First-principles data

| Compound | Symmetry | System | Theory | Remark | Result | experimental value |
|---|---|---|---|---|---|---|
| TiWS2Se2 | P-3m1 | +1% biaxial strain in the (0001) plane | r²SCAN | - | mean density of states in a window of roughly ±0.4 eV centred on E_F 0.267 states/eV per atom | - |
| monoclinic Pt4Au2Ag3 | C2/m | - | PBEsol | - | volume 15.9 Å³ per atom | - |
| trigonal Cd2ZnS3 | P3m1 | - | MACE-MPA-0 (machine-learned potential) | - | compression modulus 54 GPa | - |
| trigonal PtCoCu2Al6 | P3m1 | - | mBEEF | doubtful: it includes the strain energy of another functional's geometry | formation enthalpy -0.59 eV atom⁻¹ | - |
| trigonal Hf3TiPd12 | P-3m1 | - | r²SCAN | - | theoretical density 12.43 g/cm³; mean distance to the closest neighbouring atom 2.787 Å; length of lattice vector a 5.595 Å; c lattice constant 9.167 Å; ⟨d_NN⟩ (Hf site, 12-fold coordination) 2.805 Å | - |
| monoclinic Li3MgIr4Zn4 | Cm | - | r²SCAN | - | volume 13.6 Å³ per atom | - |
| rhombohedral InGaZnO4 | R3m | biaxially strained by +1.5% in the (10-10) plane | HSE06 | - | computed bandgap energy 2.86 eV | unstrained InGaZnO4 (R-3m): band gap = 3.27 eV (powder, optical gap) |
| orthorhombic BiN2F5 | Immm | lattice parameters set to SbN2F5 values | GW (G₀W₀@HSE06) | - | computed smallest direct gap 7.559 eV | - |
| tetragonal W2Ta3Ni | P4/mmm | +2.25% shear, axes [001] and [100] | LDA | - | mean density of states in a window of roughly ±0.2 eV centred on E_F 0.918 states/eV per atom; energy relative to the unstrained structure 1.937 meV per atom; shear component of the stress tensor 1.803 GPa | - |
| CdGa4Sb4S | R3m | +2.4% uniaxial strain along [11-20], other dimensions held | r²SCAN | - | computed smallest direct gap 0.219 eV | - |
| tetragonal SrAu3Ga | P4/nmm | - | PBEsol | - | formation enthalpy -0.55 eV atom⁻¹ | - |
| rhombohedral MgTi3Ru4 | R-3m | +2% biaxial strain in (0001), no Poisson relaxation | r2SCAN+SOC | - | mean density of states in a window of roughly ±0.2 eV centred on E_F 0.663 states/eV per atom; energy relative to the unstrained structure 15.54 meV per atom; direction-averaged in-plane stress σ_ip (positive for tension) 8.207 GPa | - |
| NbRuIrCu | Pmmm | - | optB88-vdW | - | mean density of states in a window of roughly ±0.2 eV centred on E_F 0.954 states/eV per atom; average electron speed at the Fermi level 2.810 10⁵ m/s | - |
| orthorhombic Li3Y3Pd2PtSi3 | Imm2 | - | PET-OMAD-S (machine-learned potential) | - | lowest zone-center optical phonon frequency (negative if imaginary) 44.64 cm^-1 | - |
| monoclinic B5NPSb3 | Cm | - | HSE06 | doubtful: it includes the strain energy of another functional's geometry | formation enthalpy 0.33 eV atom⁻¹ | - |
| body-centered cubic Li | - | - | GW (G₀W₀@PBE) | - | computed bandgap energy 0.00 eV | band gap = 0 eV (bcc, a metal, no gap) |
| triclinic AuSe2Br6 | P-1 | under 1 GPa | LDA | - | computed bandgap energy 0.00 eV | - |
| tetragonal AgNaIn2Se4 | I-42m | - | MN15 | - | computed smallest direct gap 2.428 eV | - |
| ZrScAg8 | C2/m | - | PBEsol | without LO-TO splitting | top zone-centre optical mode 254 cm^-1 | - |
| monoclinic PdWS2Se2 | C2/m | - | r2SCAN+rVV10 | - | mean density of states in a window of roughly ±0.2 eV centred on E_F 0.521 states/eV per atom | - |
| CoCu4In7 | Cmm2 | - | PBEsol | - | mean density of states in a window of roughly ±0.4 eV centred on E_F 0.534 states/eV per atom; electron spin polarization in an energy window around E_F -21.25 %; largest on-site spin moment 0.960 μB | - |
| cubic Cs2TlAlCl6 | Fm-3m | - | DD-PBE0 | - | computed bandgap energy 6.01 eV | - |
| Am2O2BrCl | P4mm | +1% biaxial strain in the (100) plane | r²SCAN | doubtful | mean density of states in a window of roughly ±0.2 eV centred on E_F 0.680 states/eV per atom; electron spin polarization in an energy window around E_F 100 % | - |
| UNi2P2O10 | P-1 | - | HISS | - | computed smallest direct gap 4.910 eV; directionally averaged hole effective mass (harmonic mean) 2.325 m₀; largest on-site spin moment 1.755 μB | - |